Simulation summary

ScCu2InO4 (space group P-3m1), neutral In-on-Sc antisite, 32-atom cell, from the pure elements
functional: GGA-PBE
remark: doubtful: it includes the strain energy of another functional's geometry
formation enthalpy: 5.4 eV

Cu2Sb (space group #129), Bi-for-Sb substitution (Bi_Sb), 1 in 8
functional: GGA-PBEsol
energy of substitution: 0.4 eV

Bi-I
functional: GGA-PBEsol
density of states within about 0.2 eV of the Fermi energy: 0.096 states/eV per atom

Ni3Te2 (space group #11)
functional: GGA-PBE
cell volume per atom: 18 Å3/atom
lab value: volume 17.41 Å³/atom (diffraction)